DFT results

## Al₂CrNb₃B₂ in P3m1
DFT (r2SCAN) results
electronic DOS in a window of about ±0.2 eV centered on the Fermi energy: 0.466 states/eV per atom

## ZnCd₂PbSe₄ in Cm, +1.6% biaxial strain in the (010) plane, other dimensions held
hybrid DFT (HSE06) results
mean nearest-neighbour (NN) spacing: 2.616 Å
smallest first-neighbour distance of selenium: 2.487 Å
longest Se–X distance (X = first-shell neighbor): 2.877 Å

## BaFeCoP2 in C2
BEEF-vdW results
electronic DOS in a window of about ±0.4 eV centered on the Fermi energy: 0.570 states/eV per atom

## LaRbAs in Imm2
DFT-LDA results
remark: doubtful: it includes the strain energy of another functional's geometry
enthalpy of formation: -0.5 eV/atom

## Hg₄Mg₄S₇Se in P3m1
DFT (PBEsol) results
me*: 0.09 m_0

## SnGe in P6₃mc
GFN1-xTB (tight binding) results
bulk modulus B0: 65 GPa

## FeWB₂ in Pnma, -1% uniaxial strain along [001]
DFT (PBEsol) results
average volume per atom: 9 Å³/atom

## Ni₂MgTe₃ in P6₃22, -1.6% biaxial strain in the (0001) plane
HISS results
theoretical E_gap: 0.0 eV

## AlAsSSe₃ in P1
HISS results
theoretical E_gap: 2.4 eV

## GaNiPdSc in F4̄3m
DFT (PBEsol) results
lowest Γ-point phonon frequency excluding acoustic modes (imaginary reported as negative): 110.7 1/cm

## Co₈MoNb₂Ta in P3m1, at 10 GPa
HISS results
remark: doubtful: the cell isn't fully relaxed
average volume per atom: 13 Å³/atom

## Al₂ScBa₃O₉ in P3̄m1
CHGNet 0.3.0 (machine-learned potential) results
Voigt–Reuss–Hill shear modulus: 31.94 GPa
E_VRH: 87.63 GPa
elastic tensor component C11: 170.7 GPa
elastic tensor component C12: 93.13 GPa
elastic tensor component C13: 76.10 GPa
elastic tensor component C33: 192.4 GPa

## Ge₂H₁₂B₂N₂ in P2₁/c
r2SCAN+rVV10 results
average volume per atom: 9 Å³/atom

## Mn₂VGe in P4/mmm, +1.2% biaxial strain in the (100) plane
MACE-MPA-0 (machine-learned potential) results
elastic strain energy: 2.962 meV per atom
half-trace of the in-plane stress tensor (compression negative): 3.127 GPa

## Ga₂F₃ in C2/m
PET-MAD-S 1.6 (machine-learned potential) results
enthalpy of formation: -2.1 eV/atom

## PbCuF₆ in R3̄
DFT (PBEsol) results
net magnetization: 0.1 μ_B/atom

## Ni₇PdPtMn₃ in Pmmm, at 6 GPa
DFT (PBEsol) results
longest Pd–X distance (X = first-shell neighbor): 2.626 Å
ΔV/V0: -2.687 %

## C22H2F10O2S3 in P-1
PBEsol+D3(BJ) results
remark: doubtful
harmonic mean of the directional hole effective masses: 5.296 m_0

## Mo6NiGa in Pm-3
DFT (r2SCAN) results
reflectivity R(λ = 589 nm): 60.68 %
index of refraction at 589 nm: 4.234
k (589 nm): 3.959
index of refraction at 193 nm: 1.221
k (193 nm): 3.039

## MoCrO₆ in P4/mmm, at 7.5 GPa
DFT (r2SCAN) results
a: 3.676 Å
c-axis length: 7.293 Å
D_calc: 4.110 g/cm^3
mean nearest-neighbour (NN) spacing: 1.813 Å
smallest first-neighbour distance of molybdenum: 1.838 Å
longest Mo–X distance (X = first-shell neighbor): 1.875 Å

## Cu₄RhTa in F4̄3m
SevenNet-l3i5 (machine-learned potential) results
lowest Γ-point phonon frequency excluding acoustic modes (imaginary reported as negative): 80.19 1/cm

## CaLa2CoBi in Imma, +1% biaxial strain in the (001) plane
SevenNet-l3i5 (machine-learned potential) results
elastic strain energy: 0.989 meV per atom
half-trace of the in-plane stress tensor (compression negative): 0.506 GPa

## VW₂S₄Te₂ in P3m1
r2SCAN+D3(BJ) results
remark: doubtful: it includes the strain energy of another functional's geometry
enthalpy of formation: -0.7 eV/atom

## GaCu₂Mn in F4̄3m
WC results
remark: doubtful: it includes the strain energy of another functional's geometry
relative total energy (Fm3̄m phase taken as zero): 11.31 meV per atom

## InZnEu in Imm2, -0.8% biaxial strain in the (001) plane
DFT (r2SCAN) results
net magnetization: 2.4 μ_B/atom
experiment: unstrained InZnEu (alloy, Imma): saturation moment per atom = 2.333 μB (in a saturating field, 5 K, magnetisation)

## gamma-titanium aluminide in P4/mmm, +1.5% shear strain between [110] and [001]
PET-OMAD-S (machine-learned potential) results
elastic strain energy: 1.219 meV per atom
shearing stress: 1.639 GPa

## Co₂MoTi₃ in P3̄m1
BEEF-vdW results
electronic DOS in a window of about ±0.4 eV centered on the Fermi energy: 0.662 states/eV per atom
spin polarisation in the vicinity of the Fermi level: 10.57 %
largest single-site spin moment (m_max): 0.503 μ_B

## lanthanum fluoride selenide in P6₃/mmc, +2% biaxial strain in the (0001) plane
DFT (PBEsol) results
average volume per atom: 21 Å³/atom

## LiFe2B2 in I4/mmm, on the lattice of MgFe2B2
HISS results
net magnetization: 0.0 μ_B/atom

## PdCoAs in P4/nmm
DFT (PBEsol) results
average volume per atom: 13 Å³/atom

## FeLiO₃ in R3̄
LAK results
remark: doubtful
me*: 5.04 m_0

## GaY₂CaO in P4/mmm
WC results
electronic DOS in a window of about ±0.2 eV centered on the Fermi energy: 0.407 states/eV per atom